DFT results

Calculations on Na4AuIBrCl (P2/m) with LDA yield a ΔE_mix vs. P2/m Na4AuBr2Cl and P2/m Na4AuI2Cl of -2.848 meV atom⁻¹. With HSE06, we obtain for ordered AlP0.625Sb0.375 (No. 6) (+2.25% biaxial strain in the (010) plane) (remark: without LO-TO splitting) a maximum zone-center phonon frequency (no LO-TO splitting) of 436 cm^-1. With MS1, we obtain for TiCoAl (No. 107) (-1% uniaxial strain along [001]) a volume per atom of 13.4 Å^3/atom. Calculations on ordered Hg0.25Zn0.75S0.5Se0.5 (No. 6) (+3% uniaxial strain along [100], other dimensions held) with GLLB-SC yield a calculated bandgap energy of 1.47 eV. Calculations on BaCaBiTaO6 (No. 8) with evGW0@PBEsol yield a calculated lowest direct band-gap energy E_dir of 4.036 eV. Calculations on ordered Cd0.5Zn0.5Se (No. 160) (+2% biaxial strain in the (0001) plane, other dimensions held) with r²SCAN yield a strain energy E_s of 7.185 meV atom⁻¹ and an average in-plane normal stress (+ tensile, − compressive) of 2.349 GPa. With PET-OMat-S (machine-learned potential), we obtain for Zr3Co4Ge4 (No. 71) (-0.8% biaxial strain in the (001) plane) a strain energy E_s of 2.068 meV atom⁻¹ and an average in-plane normal stress (+ tensile, − compressive) of -2.756 GPa. With HSE06, we obtain for HfAuCuZn (No. 216) a volume per atom of 16.3 Å^3/atom. Calculations on LaFeCoP2 (No. 119) with rMS-RPBEl yield an enthalpy of formation of -0.95 eV/atom. With r²SCAN, we obtain for ordered Zn0.4Cd0.6S0.2Se0.8 (No. 44) (+1.5% biaxial strain in the (001) plane) (remark: without LO-TO splitting) a maximum zone-center phonon frequency (no LO-TO splitting) of 281 cm^-1. Calculations on CdRhNiHg (No. 216) with GGA-PBEsol yield a DOS within ~0.2 eV of E_F of 0.300 states/eV per atom, a mean Fermi speed of 6.033 10⁵ m/s, an arithmetic mean of the Voigt and Reuss shear moduli of 47.26 GPa, a modulus of elasticity (Hill average) of 128.9 GPa, a C11 of 182.6 GPa and a C12 of 144.4 GPa. With PBEsol+D3, we obtain for wurtzite zinc sulfide (+1% biaxial strain in the (10-10) plane) a strain energy E_s of 1.727 meV atom⁻¹ and an average in-plane normal stress (+ tensile, − compressive) of 1.324 GPa. Calculations on Pd2PtTe6 (No. 148) with LDA yield an enthalpy of formation of -0.34 eV/atom. With LDA, we obtain for MoFeCoSi (No. 216) a DOS within ~0.2 eV of E_F of 1.027 states/eV per atom, a mean Fermi speed of 2.208 10⁵ m/s, a spin polarization near E_F of -2.68 % and a maximum atom-resolved spin moment of 1.151 μB. Calculations on Mg2NbIn (No. 123) with GGA-PBEsol yield a DOS within ~0.2 eV of E_F of 0.393 states/eV per atom, a mean Fermi speed of 4.388 10⁵ m/s, an arithmetic mean of the Voigt and Reuss shear moduli of 57.53 GPa, a modulus of elasticity (Hill average) of 140.7 GPa, a C11 of 145.8 GPa and a C12 of 73.84 GPa. Calculations on InTe (Fm-3m) (-2.4% biaxial strain in the (111) plane) with HSE06 (remark: doubtful: the k-mesh, or the interpolation on it, may be too coarse) yield a DOS within ~0.2 eV of E_F of 0.434 states/eV per atom, a mean Fermi speed of 10.17 10⁵ m/s and an average in-plane normal stress (+ tensile, − compressive) of -1.194 GPa. Calculations on CaGeIn4O8 (No. 160) with HSE06 yield a calculated bandgap energy of 1.92 eV. With r²SCAN, we obtain for VIr2Zn (No. 123) (at 4 GPa) a relative change in volume ΔV/V_0 of -1.560 %. Calculations on In3AlP3Bi (No. 8) with PET-OMat-S+D3(BJ) (machine-learned potential) yield an arithmetic mean of the Voigt and Reuss shear moduli of 23.41 GPa, a modulus of elasticity (Hill average) of 61.63 GPa, a Poisson's ratio from the Hill-averaged bulk and shear moduli of 0.317, a longitudinal wave velocity of the polycrystalline aggregate of 4.071 km/s, a shear sound speed (polycrystalline) of 2.110 km/s and a θ_D from the mean sound velocity of 235.6 K. Calculations on HfRh2Zn (Immm) with HSE06 yield a volume per atom of 15.1 Å^3/atom. Calculations on PdPbF6 (No. 148) with SG4 yield a harmonic mean of the directional hole effective masses of 2.507 m_0. With r²SCAN, we obtain for Ca2Mg2PAsI2 (No. 10) a shear sound speed (polycrystalline) of 2.591 km/s and a θ_D from the mean sound velocity of 280.8 K. Calculations on ordered Ti2.5Hf0.5Sb (No. 115) with r²SCAN yield a volume per atom of 18.3 Å^3/atom. With GGA-PBEsol, we obtain for titanite-type CaGe2O5 (No. 15) (-2% biaxial strain in the (001) plane) a volume per atom of 11.1 Å^3/atom. When unstrained CaGe2O5 (P1) is measured, the volume is 11.28 Å³/atom (diffraction).